[r2SCAN] CuHgZn₂InS₅ (#1): magnetization M = 0.00 μ_B/atom
[HSE06 (on a learned potential's structures, which DFT didn't relax again where its forces were small, with any size correction from that potential's own relaxations, and in HSE06's lattice)] LiNbO3-type ZnSnO3 (R3c): Em(V_O) along the lowest-barrier path (HSE06) = 0.90 eV
[r2SCAN] lead aluminate (PbAl₂O₄) (#33): mean atomic volume = 15.2 Å³ per atom [measured: PbAl2O4 (P1): volume = 14.14 Å³/atom (diffraction)]
[r2SCAN] TlHfF7 (P21): E_form = -3.13 eV per atom
[r2SCAN] Tb₁₅PdP₁₄ (#87), (001) surface plane: work function Φ = 3.65 eV
[r2SCAN] ScHf₆TiN₁₀ (#12): calculated density = 10.41 g cm⁻³, energy relative to competing phases = 20 meV per atom, cohesive energy (E_coh) = 7.17 eV per atom, total density of states (TDOS) at EF = 0.06 per eV per atom
[r2SCAN] CoRuAlSi (P4/nmm) (remark: the magnetic order is undecided): magnetization M = 0.12 μ_B/atom
[HSE06] Gd₁₂Ga₄O₂₃ (#6): calculated VBM–CBM gap = 3.50 eV
[r²SCAN+rVV10] CsSe4S5 (P-1): weighted surface energy of the Wulff shape = 0.20 J/m2, fractional area of the dominant set of symmetry-equivalent faces on the Wulff polyhedron = 28 %, ECS flatness = 1.12, Wulff shape elongation = 1.5, E_form (5 nm NP) = -0.179 eV per atom
[vdW-DF-cx] ZnHPTeO₆ (#4): mean atomic volume = 11.7 Å³ per atom
[r2SCAN] RbNbB2O6 (Pc): calculated density = 3.54 g cm⁻³, cohesive energy (E_coh) = 6.36 eV per atom
[HSE06] AgVF₆ (#206): calculated VBM–CBM gap = 2.44 eV
[r²SCAN+rVV10] scandium arsenate (ScAsO₄) (#14): magnetization M = 0.00 μ_B/atom
[r2SCAN] Ta₅C₄N (#194): calculated density = 14.47 g cm⁻³, energy relative to competing phases = 57 meV per atom, cohesive energy (E_coh) = 8.27 eV per atom, total density of states (TDOS) at EF = 0.26 per eV per atom
[r2SCAN] MnFe₄Sb₁₂ (#204): calculated density = 7.46 g cm⁻³, energy relative to competing phases = 132 meV per atom, cohesive energy (E_coh) = 2.97 eV per atom, total density of states (TDOS) at EF = 0.24 per eV per atom
[HSE06] CdIn2O2Br4 (P21/c): calculated VBM–CBM gap = 3.58 eV